| crystal | symmetry | functional | modulus of elasticity in shear [GPa] | Young modulus [GPa] | measured |
|---|---|---|---|---|---|
| half-Heusler ZrNiSb | - | r²SCAN | 61 | 158 | - |
| Fe3Pt4Cu | P4/mmm, no. 123 | r²SCAN | 82 | 218 | - |
| Li2PdAl | F-43m | PBEsol | 33 | 86 | - |
| CsDyO2 | P63/mmc, no. 194 | r²SCAN | 45 | 115 | - |
| Th2SbN2 | I4/mmm | r²SCAN | 38 | 97 | - |
| In5As3Se3 | P31m | r²SCAN | 20 | 49 | - |
| La2MgCo2 | Cmmm | PBEsol | 18 | 47 | - |
| orthorhombic LaScO3 | Pnma, no. 62 | r²SCAN+rVV10 | 88 | 225 | - |
| PdPt8Sn7S8 | P1, no. 1 | r²SCAN | 54 | 141 | - |
| CaIn5O8 | F-43m, no. 216 | r²SCAN | 42 | 113 | - |
| Ag2Ga2TeSe3 | C2 | r²SCAN+rVV10 | 16 | 43 | - |
| Fe3ZnC | R-3m | r²SCAN | 93 | 233 | - |
| TaMn3 | P3m1 | r²SCAN+rVV10 | 107 | 244 | - |
| SrBiVO5 | P-1, no. 2 | r²SCAN+rVV10 | 28 | 69 | - |
| ScHf3N | Pmn21, no. 31 | r²SCAN | 68 | 173 | - |
| SrAg4Ga8 | I4/mmm, no. 139 | r²SCAN | 23 | 61 | - |
| cubic perovskite CsCaF3 | Pm-3m | r²SCAN+rVV10 | 32 | 82 | shear modulus 30.6 GPa (Voigt average of measured elastic constants) |
| Re2FeSi | Imm2, no. 44 | r²SCAN | 139 | 360 | - |
| LiNbO3-type MgSnO3 | - | r²SCAN | 99 | 250 | - |
| ScAl7N8 | Cm | r²SCAN+rVV10 | 108 | 275 | - |
| ordered Mg0.5Zn0.5Te | Pmn21, no. 31 | r²SCAN+rVV10 | 18 | 47 | - |
| stannite Cu2HgSnSe4 | - | r²SCAN+rVV10 | 21 | 56 | - |
| YFe3Al2 | Cmmm, no. 65 | r²SCAN | 70 | 171 | - |
| Zr2V2C3 | C2/m | PBEsol | 133 | 330 | - |